DFT results

We ran GLLB-SC on cubic K₂AgSbI₆ in Fm3̄m, #225 and found that its calculated E_g^dir is 1.775 eV. When Mg2SSe in P-4m2 is calculated with PBE0, the calculated E_g^dir is 4.404 eV. We ran vdW-DF-cx on trigonal ordered W₀.₅Mo₀.₅SSe in P3m1, #156 (+2% uniaxial strain along [11-20], other dimensions held) (remark: doubtful: the gap is so narrow that the bands may be crossed or inverted) and found that its calculated E_g^dir is 0.701 eV. Experiment gives W0.5Mo0.5SSe (alloy, P63/mmc) an optical gap of 1.74 eV (nanostructure, UV-Vis absorbance). We ran HSE06@PBE on orthorhombic Ga₂AlAs₃ in Imm2, #44 (+0.75% biaxial strain in the (001) plane) and found that its calculated E_g^dir is 1.573 eV.